DFT results

Q: What does r2SCAN give for the (010) surface plane of monoclinic Zr₃Ti₂TaN₆ in C2/m (t_film = 9.4 Å)?
A: The calculated energy band gap is 0.00 eV.

Q: What does HSE06 give for the (110) surface plane of tetragonal CoAgCu₄ in P4mm (t_film = 7.3 Å)?
A: The calculated energy band gap is 0.00 eV.

Task: estimate the rVV10 result for a free-standing 2D crystal of trigonal InGaTe₂ in P3̄m1 (1L).
Answer: calculated energy band gap 1.14 eV

Q: What does HSE06 give for the (101̄0) surface plane of hexagonal Y₆FeSn₂ in P6̄2m (t_film = 20.9 Å)?
A: The calculated energy band gap is 0.00 eV.

Task: estimate the HSE06 result for the (100) surface plane of tetragonal CaLaZn in I4mm (t_film = 7.2 Å).
Answer: calculated energy band gap 0.00 eV

Task: estimate the HISS result for the (0001) surface of Rh2NiAl4 in R-3m (6.7 Å film).
Answer: calculated energy band gap 0.00 eV

Q: What does r2SCANh give for chalcopyrite AgGaSe₂ in I4̄2d?
A: The calculated energy band gap is 1.43 eV.
As measured, AgGaSe2 (I-42d) has a band gap of 1.83 eV.

Task: estimate the HSE12s result for the (100) surface plane of orthorhombic Ti₂ZnAl₃ in Cmmm (t_film = 5.8 Å).
Answer: calculated energy band gap 0.00 eV